How well do first-principles methods describe EuOI (P4/nmm)?

### Volume
| source | value | notes |
|---|---|---|
| r²SCAN+rVV10 | 24.47 Å³/atom | calculated |
| rVV10 | 25.07 Å³/atom | calculated |
| r²SCAN+D3(BJ) | 24.6 Å³/atom | calculated |
| rev-vdW-DF2 | 24.44 Å³/atom | calculated |
| r2SCAN meta-GGA | 25.76 Å³/atom | calculated |
| experiment | 24.41 Å³/atom | diffraction |

### Lattice constant c
| source | value | notes |
|---|---|---|
| rev-vdW-DF2 | 9.152 Å | calculated |
| rVV10 | 9.246 Å | calculated |
| experiment | 9.186 Å | - |

### Lattice constant a
| source | value | notes |
|---|---|---|
| rev-vdW-DF2 | 4.003 Å | calculated |
| rVV10 | 4.033 Å | calculated |
| experiment | 3.993 Å | PbFCl type |